Compound  Space group  System  Theory  Remark  Result  experimental value
rock-salt PbSe  -  -  HSE06+D3  -  volume 27.9 Å³/atom  volume 28.67 Å³/atom (298 K, diffraction)
YCo3B2  P6/mmm  -  BEEF-vdW  -  lattice constant a 5.014 Å; lattice constant c 3.029 Å  a = 5.033, c = 3.037 Å (polycrystal, powder XRD)
chalcopyrite ZnSnP2  -  -  r2SCAN+D3  -  volume 22.3 Å³/atom  -
rock-salt CrN  Fm-3m  -  HSEsol  -  bulk modulus 292 GPa  bulk modulus 257 GPa (powder, 300 K, synchrotron X-ray diffraction in a large-volume press)
pyrite FeS2  Pa-3  -  DFT-PBEsol  -  formation energy -0.70 eV/atom  formation enthalpy -42.6 kcal/mol, or -0.616 eV/atom (pyrite, 298 K)
NaAl11O17  P63/mmc  -  revPBE+D3  -  bulk modulus 153 GPa  bulk modulus 150 GPa (β-Al2O3)
BaTi4O9  Pmmn  -  PBE0  -  volume 12.4 Å³/atom  -
magnesite (MgCO3)  -  -  PBE0  -  computed least direct gap 8.55 eV  -
NdB4  P4/mbm  -  PBE+D3  -  formation energy -0.60 eV/atom  formation enthalpy -0.552 eV per atom (give or take 0.016, at 298 K)
GdScS3  Pnma  -  DFT-r2SCAN  in its own antiferromagnetic order  magnetic moment 0.00 μB/atom  -
CrP4  C2/c  -  r2SCAN+D3  -  lattice constant a 5.163 Å; lattice constant b 10.767 Å; lattice constant c 5.841 Å; cell angle β 110.94 degrees  a = 5.192, b = 10.761, c = 5.77 Å (powder X-ray diffraction, on the paper's own axes)
honeycomb Na2IrO3  -  -  PBE+D3  -  volume 11.3 Å³/atom  -
Cr2SiO4  Fddd  -  r2SCAN+D3  D3 may have made this false  computed band gap 2.41 eV  -
AgVO2(IO3)2  Pccn  -  r2SCAN, corrected for spin-orbit coupling  -  computed least direct gap 1.43 eV  -
AuI  P42/ncm  -  B3LYP  it relaxed far from the starting structure  computed band gap 4.37 eV  -
Cr23C6  Fm-3m  -  r2SCAN+D4  -  lattice constant a 10.627 Å  a = 10.638 Å (cubic)
PbBiO2Cl  Cmcm  on the r2SCAN structure  DFT-HSE06  -  computed band gap 3.09 eV  optical gap 2.45 eV (at an unstated temperature, by diffuse reflectance, on a powder)
BaV2O6·H2O  P212121  -  DFT-PBE  -  computed least direct gap 3.17 eV  -
OsGe2  C2/m  -  PBE+D3  -  formation energy -0.13 eV/atom  -
K2Au2SnS4  P-1  -  DFT-PBE  -  computed band gap 1.64 eV  band gap 2.75 eV (triclinic)
BaSnS2  P21/c  based on the r²SCAN-rVV10 crystal structure  G₀W₀@r2SCAN, plus r2SCAN's shift by spin-orbit coupling  -  computed least direct gap 2.93 eV  band gap 2.4 eV (monoclinic)
Eu3In2P4  Pnnm  -  revPBE+D3  -  volume 23.6 Å³/atom  volume 25.59 Å³/atom (90 K, diffraction)
K2Sn2S5  C2/c  -  RPBE  -  lattice constant a 11.394 Å; lattice constant b 8.334 Å; lattice constant c 11.911 Å; cell angle β 108.23 degrees  -
C1b MnNiSb  -  -  LAK  -  lattice constant a 6.002 Å  a = 5.903 Å (C1b half-Heusler)
CaAlSiN3  Cc  geometry: r2SCAN  G₀W₀@PBE  -  computed band gap 5.41 eV  CaAlSiN3 (orthorhombic, Cmc21): band gap 4.91 eV
B1 RbBr  -  -  PBE0  -  TO phonon at Γ 79.7 cm⁻¹  zone-centre TO phonon 88 cm⁻¹ (infrared reflectivity oscillator fit)
NaI  Fm-3m  -  HSEsol  -  TO phonon at Γ 117 cm⁻¹  zone-centre TO phonon 117 cm⁻¹ (infrared reflectivity oscillator fit)
chalcopyrite CuGaSe2  I-42d  -  r2SCAN0  -  elastic constant C33 99.8 GPa; elastic constant C44 45.3 GPa; elastic constant C66 44.7 GPa  -
Cr2GeC MAX phase  P63/mmc  -  vdW-DF2  -  spin moment of Cr 1.00 μB  -
TaCl5  C2/m  -  rVV10  -  formation energy -1.55 eV/atom  formation enthalpy -859.8 kJ/mol (298 K)
NiSO4·H2O  C2/c  -  optB88-vdW  -  isotropic shear modulus 32.8 GPa; isotropic Young's modulus 85.1 GPa; isotropic Poisson's ratio 0.298; elastic constant C11 169 GPa; elastic constant C12 70.3 GPa; elastic constant C13 43.4 GPa  -
α-GeS  -  -  DFT-r2SCAN  -  lattice constant a 10.818 Å; lattice constant b 3.588 Å; lattice constant c 4.557 Å  a = 10.44, b = 3.65, c = 4.3 Å (diffraction, on the paper's own axes)